Computed values

When tetragonal HoVO<sub>4</sub> [No. 141] is calculated with vdW-DF2, the unit-cell edge length a is 7.244 Å and the c-axis lattice parameter is 6.424 Å. Experiment gives HoVO4 (I41/amd) a = 7.123, c = 6.289 Å (zircon, powder XRD).
When cubic SrTiO<sub>3</sub> [No. 221] is calculated with vdW-DF2, the unit-cell edge length a is 3.992 Å. Measurements on SrTiO3 (Pm-3m) find a = 3.905 Å (cubic perovskite, single crystal, XRD).
We ran revPBE on LBO (LiB<sub>3</sub>O<sub>5</sub>) (remark: it relaxed far from the starting structure) and found that its unit-cell edge length a is 9.688 Å, its unit-cell edge length b is 7.653 Å and its c-axis lattice parameter is 4.865 Å. Measurements on it find a = 8.46, b = 7.381, c = 5.17 Å (248 K, diffraction, on the paper's own axes).
We ran PBE0 on tetragonal Zr<sub>2</sub>Ag [No. 139] and found that its unit-cell edge length a is 3.268 Å and its c-axis lattice parameter is 12.029 Å. In experiments on it, a = 3.246, c = 12.004 Å (diffraction).